* TiO$_2$-II, under uniaxial strain of -0.8% in the [001] direction: MACE-MPA-0 (machine-learned potential) volume 10.5 Å³ per atom; vs experiment: unstrained TiO2 (P42/mnm): volume 10.40 Å³/atom (diffraction)
* KLiTa$_2$O$_6$ (R32): DFT-PBE electron effective mass 0.49 electron masses
* ZrTaNbVC$_4$ (R3m), under biaxial strain of +1% in the (0001) plane: PET-OMat-S (machine-learned potential) energy relative to the unstrained cell 3.474 meV/atom, mean in-plane stress, positive in tension 4.917 GPa
* CsLiZnF$_4$ (P4/mmm), pressurized to 6 GPa: mBJ electron effective mass 0.70 electron masses